DFT results

At the r2SCAN+rVV10 level, WIn4O5 (I4/m) shows a volume of 15.4 Å³/atom.
At the r2SCAN+U level, VMg4O5 (I4/m) shows a volume of 9.5 Å³/atom.
According to r2SCAN+rVV10, CdPtMgLi (F-43m) has a volume of 15.9 Å³/atom.
At the r2SCANh level, ilmenite-type zinc metatitanate (R-3) shows a volume of 10.2 Å³/atom.
At the hybrid DFT (HSE06) level, ordered Mg0.5Hg0.5SiP2 (I-4) shows a volume of 20.9 Å³/atom.
According to r2SCAN+rVV10, AlTl2KF6 (Fm-3m) has a volume of 15.8 Å³/atom.
According to DFT (r2SCAN), orthorhombic magnesium germanium nitride (Pna2_1) has a volume of 11.8 Å³/atom.
According to r2SCAN+rVV10, Be9Si3N10 (Pm) has a volume of 7.6 Å³/atom.
According to hybrid DFT (HSE06), GeSiB38As38 (P1) has a volume of 13.8 Å³/atom.
At the DFT (r2SCAN) level, InMg23Sr6 (Fm-3m) shows a volume of 28.3 Å³/atom.
Experiment gives BN (P63/mmc) a volume of 9.04 Å³/atom (diffraction). According to DFT (r2SCAN), BN (P63/mmc) has a volume of 9.4 Å³/atom.
According to r2SCAN+rVV10, PtTe3 (Ia-3d) has a volume of 25.7 Å³/atom.
According to DFT (r2SCAN), Ta2BiLaCa4O12 (P2_1) has a volume of 13.6 Å³/atom.
According to DFT (r2SCAN), ordered ZnSe0.2S0.8 (I-4m2) has a volume of 20.2 Å³/atom.
At the DFT (r2SCAN) level, Mo5C2 (C2/c) shows a volume of 12.9 Å³/atom.
At the DFT (r2SCAN) level, BiPb2In8 (C2/m) shows a volume of 28.1 Å³/atom.